Simulation summary

Formula  Symmetry  System  experiment  Method  Remark  Result
Cs<sub>2</sub>BaBeI<sub>6</sub>  Cmc2<sub>1</sub>  temperature: 300  -  Boltzmann equation in PET-MAD, on a structure that the potential relaxed and DFT didn't  -  mean width of the phonons, as a share of their frequency, at 300 K by the Boltzmann equation in a learned potential 8.9 %
Tl<sub>2</sub>BaF<sub>4</sub>  I4/mmm  -  -  r2SCAN  -  electronic permittivity 3.21; lowest optical vibration 44 cm⁻¹; top vibration frequency 322 cm⁻¹
BaPbW<sub>2</sub>O<sub>8</sub>  I-4m2  -  -  DD-r²SCANH with spin-orbit coupling  -  excess of the least direct gap over the band gap by DD-r2SCANH 0.10 eV
MoRe  Pm-3m  -  MoRe (D8b, P42/mnm): superconducting temperature = 7.8 K  isotropic Eliashberg theory in PBEsol  -  superconducting temperature by isotropic Eliashberg theory 18.5 K
ordered Cs<sub>0.5</sub>Na<sub>0.5</sub>BF<sub>4</sub>  R-3  -  -  r2SCAN  -  net moment 0.0 μB per atom
Cs2CaI4  I4/mmm  -  -  r²SCAN+rVV10  -  density 3.87 g/cm³; energy above competing phases 28 meV/atom; cohesive energy 3.18 eV/atom
Na2TlAlS4  I-4  -  -  DD-r²SCANH with spin-orbit coupling  -  excess of the least direct gap over the band gap by DD-r2SCANH 0.03 eV
K2SiOTe2  P21  -  -  HSE06  -  calculated least direct gap 3.30 eV
RbMgI3  P63/mmc  -  -  G0W0 with spin-orbit coupling  -  calculated band gap 5.1 eV
HgAsO<sub>3</sub>  P-31m  -  -  r2SCAN  -  electronic permittivity 4.17
B2 BaTe  -  -  -  HSE06  -  calculated band gap 1.4 eV
GeAs  P6<sub>3</sub>/mmc  -  GeAs (monoclinic layered, C2/m): band gap = 0.8 eV (single crystal, 77 K, scanning tunnelling spectroscopy)  HSE06  -  calculated band gap 0.2 eV
CaZn<sub>2</sub>Ga<sub>2</sub>  I4/mmm  -  -  r2SCAN  -  net moment 0.0 μB per atom
CaPdSi3  I4mm  -  -  r2SCAN  -  energy of formation -0.5 eV per atom
Pd3PbBiS2  R-3m  -  -  r2SCAN  -  volume 21 Å³ per atom
BaMgTi<sub>2</sub>O<sub>6</sub>  R3  -  -  r2SCAN  -  energy of formation -3.2 eV per atom
α-PbO2  Pbcn  -  -  r2SCAN  -  shear modulus 46 GPa; Young's modulus 123 GPa
Na<sub>2</sub>AgAsCl<sub>6</sub>  R3  -  -  HSE06  -  calculated band gap 3.2 eV
ZrNbP  Pnma  -  -  r2SCAN  -  width of the hyperbolic range of photon energy 0.00 eV; chroma C* 4; lightness L* 79; redness a* -1; yellowness b* 3; least plasma energy over polarisations 3.00 eV
Ac<sub>2</sub>NiPd  Amm2  -  -  PBEsol with the coupling to phonons  -  Sommerfeld coefficient γ 9.22 mJ/(mol K²)
BaCdPb  P6<sub>3</sub>/mmc  -  -  r²SCAN+rVV10  -  net moment 0.0 μB per atom
LuAgTe<sub>2</sub>  P-42<sub>1</sub>m  -  -  r²SCAN+rVV10  without LO-TO splitting  top optical phonon 153 cm⁻¹
LiNbOF<sub>4</sub>  C2  -  -  r2SCAN  -  volume 13 Å³ per atom
NaTaXe<sub>2</sub>Cl<sub>6</sub>  Fm-3m  -  -  r2SCAN  -  electronic permittivity by r2SCAN 3.03